Computed values

DFT (PBE) run on cesium hexachloroiridate (Cs₂IrCl₆) (space group Fm3̄m) finished: calculated bandgap energy = 0.00 eV
DFT (PBEsol) run on HfV2C3 (space group C2/m) finished: calculated bandgap energy = 0.00 eV
DFT (PBEsol) run on Pt₃Cu₂Hg₃ (space group P4mm), +1% (001) biaxial strain finished: cell volume per atom = 16.3 A^3/atom
optB88-vdW run on Ba₂TiSnO₆ (space group Fm3̄m), 4 GPa finished: cell volume per atom = 13.5 A^3/atom
DFT (PBEsol) run on TaWMoRu (space group F4̄3m) finished: c44 = 120.0 GPa, Poisson's ratio (Hill) = 0.314, longitudinal sound velocity vl (polycrystalline) = 5.453 km s⁻¹, polycrystalline transverse sound velocity = 2.841 km s⁻¹, Debye characteristic temperature from elastic data = 380.1 K
LDA+U run on Mn₅SbO₁₂ (space group C2/m), +2.4% (001) biaxial strain finished: magnetic moment = 0.89 μ_B/atom
PET-OMAD-S (machine-learned potential) run on WTeO₆ (space group P4mm) (remark: without LO-TO splitting) finished: highest optical phonon frequency at Γ = 946 cm-1
DFT (PBEsol) run on InAlN2 (space group P3m1), -3% uniaxial strain along [0001] finished: strain energy = 10.27 meV/atom, σ_uniaxial (tensile > 0) = -8.089 GPa
MS2 run on AuGeN (space group P63mc) finished: density of states N(E) averaged over approximately EF ± 0.2 eV = 0.194 states/eV per atom
DFT (PBE) run on δ′-niobium mononitride (space group P6₃/mmc), relaxed from the NiAs structure type finished: density = 8.122 g/cm3, average nearest-neighbour interatomic distance = 2.240 Å, lattice parameter along the a axis = 2.935 Å, lattice parameter c = 5.861 Å, shortest interatomic distance involving Nb = 2.240 Å; vs observed: a = 2.968, c = 5.535 Å (δ (NbN II), hexagonal, X-ray powder diffraction); NbN (hexagonal): density = 8.43 g/cm³
DFT (PBE) run on Ge₃SiO₈ (space group C2) finished: cell volume per atom = 15.6 A^3/atom
HSE06 hybrid DFT run on CrFeBr6, sheet finished: VBM depth below vacuum = 7.53 eV
r2SCAN+D3(BJ) run on Sc₂InN₃ (space group P3̄m1) finished: lowest zone-centre optic mode frequency (negative when imaginary) = 127.2 cm-1, average high-frequency dielectric constant = 8.342
DFT (PBEsol) run on ZnCdSeTe (space group P3m1), -1% (112̄0) biaxial strain finished: lattice parameter along the a axis = 4.262 Å, lattice parameter c = 21.02 Å, density = 5.734 g/cm3, average nearest-neighbour interatomic distance = 2.560 Å, minimum first-shell coordination distance d_min of Cd = 2.604 Å, first-shell Cd bond distance (max.) = 2.789 Å
DFT (PBE) run on ScPb₂PS₆ (space group Fm3̄m), 8 GPa finished: density of states N(E) averaged over approximately EF ± 0.2 eV = 0.373 states/eV per atom
AM05 run on BeZnS₂ (space group R3m), +3% (0001) biaxial strain finished: cell volume per atom = 17.6 A^3/atom
PET-OMAD-S (machine-learned potential) run on Ge₇Sn (space group P3m1), +3% (0001) biaxial strain finished: strain energy = 16.33 meV/atom, mean in-plane stress σ∥ (positive = tensile) = 3.377 GPa
DFT (PBEsol) run on Pd₃Ni₅ (space group P2/m), +0.75% shear deformation between [100] and [010] finished: average nearest-neighbour interatomic distance = 2.514 Å, minimum first-shell coordination distance d_min of Ni = 2.485 Å, first-shell Ni bond distance (max.) = 2.723 Å
PBE+D3(BJ) run on CdI2-type tin(IV) selenide, +1.5% axial strain in the [112̄0] direction finished: lowest zone-centre optic mode frequency (negative when imaginary) = 123.7 cm-1
PET-OMat-S (machine-learned potential) run on NaLiS₂ (space group P3m1), -0.75% (0001) biaxial strain finished: cell volume per atom = 19.5 A^3/atom
DFT (PBEsol) run on GeSi₅C₆ (space group P3m1), under uniaxial strain of +3% in the [112̄0] direction, other dimensions fixed finished: hole effective mass mh* harmonically averaged over directions = 0.580 m_0, strain energy = 13.20 meV/atom, σ_uniaxial (tensile > 0) = 13.23 GPa
revPBE run on delta-titanium mononitride (remark: without LO-TO splitting) finished: highest optical phonon frequency at Γ = 495 cm-1
DFT-LDA run on CdMg₂Sn (space group F4̄3m) (remark: doubtful) finished: density of states N(E) averaged over approximately EF ± 0.2 eV = 0.421 states/eV per atom
PET-OMat-S (machine-learned potential) run on cubic Ag2O (space group Pn-3m) finished: c11 = 69.48 GPa, c12 = 74.27 GPa, c44 = 3.36 GPa
DFT (PBE) run on InAlP2 (space group P-4m2) finished: lowest zone-centre optic mode frequency (negative when imaginary) = 99.92 cm-1, average high-frequency dielectric constant = 9.447, zero-frequency electronic refractive index (directional average) = 3.074; vs observed: InAlP2 (alloy, F-43m): refractive index = 2.9251 (film, at 1735.21 nm, spectroscopic ellipsometry at 1.735 µm)
revPBE run on Mg (space group Fm-3m) (remark: doubtful) finished: Fermi-surface average of vF = 11.27 10⁵ m/s
DFT (PBEsol) run on Ga3PAs2 (space group P3m1) finished: lattice parameter along the a axis = 3.950 Å, lattice parameter c = 9.681 Å, density = 4.950 g/cm3, average nearest-neighbour interatomic distance = 2.401 Å
r2SCAN meta-GGA run on RbKNiO₂ (space group C2/c) finished: maximum atom-resolved spin moment = 1.590 μ_B
rev-vdW-DF2 run on Fe₇Ru (space group P6̄m2), 8 GPa (remark: doubtful) finished: cell volume per atom = 10.2 A^3/atom
rev-vdW-DF2 run on HfVS4 (space group P-3m1) finished: cell volume per atom = 19.6 A^3/atom
DFT (PBE) run on hexagonal WSi2 (space group P6222) (remark: doubtful: the gap is so narrow that the bands may be crossed or inverted) finished: calculated direct gap Eg,dir = 0.651 eV
PET-MAD-S 1.6 (machine-learned potential) run on Ta₂PbSiGe₄ (space group P4̄2m), +1% (001) biaxial strain finished: cell volume per atom = 26.2 A^3/atom